{"formula": "Cd₂MgSe₃", "sg": "Cmc2₁, No. 36", "case": "-2% isotropic strain within the (001) plane", "xc": "GGA-PBEsol", "volume [Å³/atom]": 27}
{"formula": "La2LuAlO6", "sg": "P21/c", "xc": "r²SCAN", "volume [Å³/atom]": 13}
{"formula": "SrCu2P4", "sg": "I4/mmm", "xc": "r²SCAN", "volume [Å³/atom]": 18}
{"formula": "Ga₃ZrHf₂", "sg": "Cmmm, No. 65", "case": "+0.75% isotropic strain within the (001) plane", "xc": "r²SCAN", "volume [Å³/atom]": 18}
{"formula": "Ti3InN", "sg": "Pm-3m", "case": "-1% biaxial strain in the (001) plane", "xc": "vdW-DF3-opt1", "volume [Å³/atom]": 14}
{"formula": "CdMgSTe", "sg": "R3m, No. 160", "xc": "HSE", "volume [Å³/atom]": 29}
{"formula": "BiZnTa", "sg": "I4/mmm, No. 139", "xc": "r2SCAN+D3(BJ)+SOC", "volume [Å³/atom]": 20}
{"formula": "hexagonal WC", "sg": "P-6m2", "case": "+1.6% uniaxial strain along [0001]", "xc": "GGA-PBEsol", "volume [Å³/atom]": 10, "observed": "unstrained WC (P-6m2): volume = 10.38 Å³/atom (diffraction)"}
{"formula": "GaIn4P2As3", "sg": "Imm2", "xc": "HISS", "volume [Å³/atom]": 26}
{"formula": "Ga₂Y₂Se", "sg": "C2/m, No. 12", "xc": "HSE", "volume [Å³/atom]": 22}
{"formula": "TiMoSi3C5", "sg": "P3m1", "xc": "PET-OMat-S (machine-learned potential)", "volume [Å³/atom]": 12}
{"formula": "Al₆P₅As", "sg": "C222, No. 21", "case": "+2.4% [010] uniaxial strain", "xc": "r²SCAN", "volume [Å³/atom]": 21}
{"formula": "Pb₃CdS₃Se", "sg": "R3m, No. 160", "xc": "r2SCAN+rVV10+SOC", "volume [Å³/atom]": 25}
{"formula": "Ba₃GeS₅", "sg": "P4̄3m, No. 215", "xc": "r²SCAN", "volume [Å³/atom]": 32, "observed": "Ba3GeS5 (Pnma): volume = 27.49 Å³/atom (296 K, diffraction)"}
{"formula": "Co₂Pd₃Mg", "sg": "P3̄m1, No. 164", "xc": "HSE", "volume [Å³/atom]": 14}
{"formula": "4H-tin disulfide", "sg": "P6₃mc, No. 186", "case": "at 3 GPa", "xc": "r2SCAN+D3(BJ)", "volume [Å³/atom]": 21}
{"formula": "Ge3S4Te2", "sg": "P3m1", "xc": "DFT-LDA", "volume [Å³/atom]": 21}
{"formula": "SrCaO2", "sg": "R-3m", "xc": "r²SCAN", "volume [Å³/atom]": 16}
{"formula": "Bi2Sb4As3Se3", "sg": "P-1", "xc": "HSE12", "volume [Å³/atom]": 26}
{"formula": "rocksalt gallium telluride", "xc": "rMS-RPBEl", "volume [Å³/atom]": 25, "observed": "GaTe (C2/m): volume = 29.94 Å³/atom (diffraction)"}
{"formula": "InY₅N₆", "sg": "P2/m, No. 10", "case": "+2.4% isotropic strain within the (010) plane", "xc": "HSE", "volume [Å³/atom]": 15}
{"formula": "LaYSeS", "sg": "Cm", "xc": "r2SCAN+SOC", "volume [Å³/atom]": 25}
{"formula": "Al₂In₂Sc₃N₇", "sg": "R3̄m, No. 166", "case": "-1% isotropic strain within the (0001) plane", "xc": "PBE0", "volume [Å³/atom]": 11}
{"formula": "germanium carbide (GeC)", "sg": "R3̄m, No. 166", "case": "+1.5% isotropic strain within the (101̄0) plane", "xc": "GFN1-xTB (tight binding)", "volume [Å³/atom]": 13}
{"formula": "CMo₂", "sg": "P3̄m1, No. 164", "xc": "GGA-PBEsol", "volume [Å³/atom]": 12}
{"formula": "Mo₂HfN", "sg": "Cmmm, No. 65", "xc": "r2SCAN-L", "volume [Å³/atom]": 15}
{"formula": "germanium disulfide (GeS₂)", "sg": "P3₁21, No. 152", "case": "+0.75% isotropic strain within the (0001) plane", "xc": "optB88-vdW", "volume [Å³/atom]": 24, "observed": "unstrained GeS2 (I-42d): volume = 22.88 Å³/atom (diffraction)"}
{"formula": "InB4N5", "sg": "Imm2", "case": "at 4.5 GPa", "xc": "GGA-PBEsol", "volume [Å³/atom]": 7}
{"formula": "MoMgSe₄", "sg": "C2/c, No. 15", "xc": "DFT-LDA", "volume [Å³/atom]": 23}
{"formula": "NaCl-type radium selenide", "xc": "r2SCAN+rVV10", "volume [Å³/atom]": 39}
{"formula": "Cr3Pd2", "sg": "Fmmm", "xc": "r²SCAN", "volume [Å³/atom]": 13}
{"formula": "Hf₆CO₂", "sg": "P3̄1m, No. 162", "xc": "MACE-MPA-0 (machine-learned potential)", "volume [Å³/atom]": 16}